First-principles data

LAK gives Au3Ca2As4 in P4mm, tetragonal (remark: doubtful: it includes the strain energy of another functional's geometry) a heat of formation of -0.3 eV atom⁻¹.
r²SCAN predicts that AlMnCu2O4 in P-3m1, trigonal has a calculated density of 5.347 g/cm^3, an average nearest-neighbor distance of 1.876 Å, a lattice parameter a of 2.930 Å, a lattice constant c of 11.40 Å and an average Mn-site bond length (6 nearest neighbors) of 1.995 Å.
rigid-ion Morse (force field) predicts that CaIrO3-type Al2O3 in Cmcm (at 3 GPa) has a volume per atom of 8 Å³/atom. When Al2O3 (R-3c) at ambient pressure is measured, the volume is 8.48 Å³/atom (diffraction).
WC gives VTiTaO6 in P42nm a magnetic moment per atom of 0.2 μ_B/atom.